Simulation summary

PBEsol run on BiGa2Sr5 (Fmmm), substitutional aluminum on the gallium site (Al_{Ga}), 1 of 8 replaced finished: lattice constant a = 11.96 angstrom, b lattice parameter = 11.97 angstrom, c-axis length = 15.54 angstrom, mean separation between the doped site and its nearest neighbour (NN) = 2.621 angstrom, change in average atomic volume = 0.503 %
r2SCAN run on AuSc4Se3 (P2/c) finished: lattice constant a = 6.845 angstrom, b lattice parameter = 7.789 angstrom, c-axis length = 6.619 angstrom, density = 6.118 g/cm³, nearest-neighbor distance averaged over all atoms = 2.730 angstrom, conventional unit cell angle β = 109.3 °
r2SCAN run on strontium orthostannate (Cmce), substitutional lutetium on the strontium site (Lu_{Sr}), 1 of 8 replaced finished: lattice constant a = 5.791 angstrom, b lattice parameter = 12.51 angstrom, c-axis length = 5.820 angstrom, mean distance between the dopant and its 8 nearest neighbours = 2.563 angstrom, change in average atomic volume = 1.261 %
r2SCAN run on Ir2RuSi2 (P-3m1) finished: lattice constant a = 3.974 angstrom, c-axis length = 5.113 angstrom, density = 12.86 g/cm³, nearest-neighbor distance averaged over all atoms = 2.412 angstrom, minimum atomic pair distance r_min = 2.388 angstrom
PBEsol run on Al7Cu2Co5 (P4/mmm) finished: lattice constant a = 2.821 angstrom, c-axis length = 20.57 angstrom
r2SCAN run on Bi2Sn2Au3 (C2/m), substitutional arsenic on the bismuth site (As_{Bi}), 12.5% As substitution finished: lattice constant a = 12.92 angstrom, b lattice parameter = 4.324 angstrom, c-axis length = 7.531 angstrom, mean distance between the dopant and its 5 nearest neighbours = 2.808 angstrom, change in average atomic volume = -2.358 %
PBEsol run on Bi3Sr5O (Fmmm) (remark: doubtful: the cell's symmetry or starting geometry may have kept it from a lower structure) finished: lattice constant a = 12.36 angstrom, b lattice parameter = 12.40 angstrom, c-axis length = 15.25 angstrom
r2SCAN run on Au5Ag4 (I4/mmm) finished: lattice constant a = 8.755 angstrom, c-axis length = 4.083 angstrom
r2SCAN run on ScYN2 (Pmm2), substitutional oxygen on the nitrogen site (O_{N}) (site 7 of 8), 1 of 16 replaced finished: lattice constant a = 4.706 angstrom, b lattice parameter = 4.727 angstrom, c-axis length = 9.403 angstrom, mean distance between the dopant and its 6 nearest neighbours = 2.412 angstrom, change in average atomic volume = -0.407 %
r2SCAN run on Nb3B2 (P4/mbm), substitutional scandium on the niobium site (Sc_{Nb}) (6-fold site), 1 of 18 replaced finished: lattice constant a = 6.222 angstrom, c-axis length = 3.298 angstrom, mean distance between the dopant and its 6 nearest neighbours = 2.509 angstrom, change in average atomic volume = 0.627 %
r2SCAN run on Tl4HgS2 (P-1), substitutional iodine on the sulfur site (I_{S}), 1 of 10 replaced finished: lattice constant a = 4.052 angstrom, b lattice parameter = 7.254 angstrom, c-axis length = 8.827 angstrom, mean distance between the dopant and its 6 nearest neighbours = 3.348 angstrom, change in average atomic volume = 0.306 %
PBEsol run on cerium dioxide, (111) film, ~9 Å thick finished: lattice constant a = 3.817 angstrom, nearest-neighbor distance averaged over all atoms = 2.312 angstrom, thickness excluding van der Waals radii = 7.701 angstrom
r2SCAN run on AuCu2AlS4 (I-42m), Zn substituting for Al, 1 in 4 finished: lattice constant a = 5.380 angstrom, c-axis length = 10.51 angstrom, mean distance between the dopant and its 4 nearest neighbours = 2.304 angstrom, change in average atomic volume = -0.127 %
r2SCAN run on ordered Sn0.5Ge1.5C (P3m1) finished: lattice constant a = 3.611 angstrom, c-axis length = 9.025 angstrom
r2SCAN run on GaPd6Ca2 (C2/m), substitutional copper on the palladium site (Cu_{Pd}) (11-fold site), 1 of 24 replaced finished: lattice constant a = 9.652 angstrom, b lattice parameter = 5.660 angstrom, c-axis length = 6.104 angstrom, mean separation between the doped site and its nearest neighbour (NN) = 2.506 angstrom, change in average atomic volume = -0.511 %
PBEsol run on EuMg2 (P6_3/mmc) finished: lattice constant a = 6.220 angstrom, c-axis length = 9.996 angstrom, density = 3.978 g/cm³, nearest-neighbor distance averaged over all atoms = 3.246 angstrom, minimum atomic pair distance r_min = 3.073 angstrom; vs measured: a = 6.4, c = 10.35 Å (diffraction)
PBEsol run on Pd9VHf2 (P4/mmm) finished: lattice constant a = 3.924 angstrom, c-axis length = 11.74 angstrom
PBEsol run on ZnSr2PAs (Cmc2_1) finished: lattice constant a = 4.216 angstrom, b lattice parameter = 15.97 angstrom, c-axis length = 7.529 angstrom, density = 4.540 g/cm³, nearest-neighbor distance averaged over all atoms = 2.700 angstrom, minimum atomic pair distance r_min = 2.453 angstrom
r2SCAN run on MoV2 (I4/mmm) finished: lattice constant a = 3.035 angstrom, c-axis length = 9.086 angstrom, density = 7.851 g/cm³, nearest-neighbor distance averaged over all atoms = 2.623 angstrom, minimum atomic pair distance r_min = 2.623 angstrom
r2SCAN run on chalcopyrite silver indium telluride, substitutional sulfur on the tellurium site (S_{Te}), 1 of 16 replaced finished: lattice constant a = 6.488 angstrom, c-axis length = 12.70 angstrom, mean distance between the dopant and its 4 nearest neighbours = 2.556 angstrom, change in average atomic volume = -1.983 %
r2SCAN run on Ir3Sc4 (R-3m) finished: lattice constant a = 4.518 angstrom, c-axis length = 22.08 angstrom, density = 9.654 g/cm³, nearest-neighbor distance averaged over all atoms = 2.747 angstrom, minimum atomic pair distance r_min = 2.738 angstrom
r2SCAN run on ordered CdS0.125Te0.875 (Amm2) finished: lattice constant a = 9.196 angstrom, b lattice parameter = 9.194 angstrom, c-axis length = 12.83 angstrom
HSE06 run on InSnI3 (Cmcm), S substituting for I (site 2 of 2), 1 in 18 finished: lattice constant a = 4.579 angstrom, b lattice parameter = 15.22 angstrom, c-axis length = 11.85 angstrom, mean distance between the dopant and its 4 nearest neighbours = 2.954 angstrom, change in average atomic volume = 0.027 %
r2SCAN run on ZrY4N5 (I4/m) finished: lattice constant a = 7.619 angstrom, c-axis length = 4.822 angstrom
r2SCAN run on BaGe2 (P6/mmm) (remark: doubtful: the k-mesh, or the interpolation on it, may be too coarse) finished: lattice constant a = 4.473 angstrom, c-axis length = 4.908 angstrom, average distance d_avg from Ge to the 3 nearest atoms = 2.582 angstrom
PBEsol run on CoMnVSi (F-43m) finished: lattice constant a = 5.585 angstrom, density = 7.354 g/cm³, nearest-neighbor distance averaged over all atoms = 2.418 angstrom, minimum atomic pair distance r_min = 2.418 angstrom
r2SCAN run on Ga3In4As7 (P1) finished: lattice constant a = 4.182 angstrom, b lattice parameter = 9.341 angstrom, c-axis length = 10.26 angstrom
r2SCAN run on LiB6C (Amm2), substitutional beryllium on the lithium site (Be_{Li}), 1 of 8 replaced finished: lattice constant a = 4.706 angstrom, b lattice parameter = 8.922 angstrom, c-axis length = 5.630 angstrom, mean distance between the dopant and its 12 nearest neighbours = 2.343 angstrom, change in average atomic volume = -0.558 %
r2SCAN run on chalcopyrite AgInS2 (I-42d), Cd substituting for Ag, 1 in 8 finished: lattice constant a = 5.901 angstrom, c-axis length = 11.48 angstrom, mean distance between the dopant and its 4 nearest neighbours = 2.576 angstrom, change in average atomic volume = 1.464 %
r2SCAN run on MnTa3 (Pm-3n) finished: lattice constant a = 5.067 angstrom
r2SCAN run on FeMn2B2 (P4/mbm) finished: lattice constant a = 5.484 angstrom, c-axis length = 2.969 angstrom
PBEsol run on PtV (P4/mmm) finished: lattice constant a = 2.670 angstrom, c-axis length = 3.861 angstrom, density = 14.84 g/cm³, nearest-neighbor distance averaged over all atoms = 2.670 angstrom, average distance d_avg from V to the 12 nearest atoms = 2.690 angstrom; vs measured: a = 2.694, c = 3.88 Å (diffraction)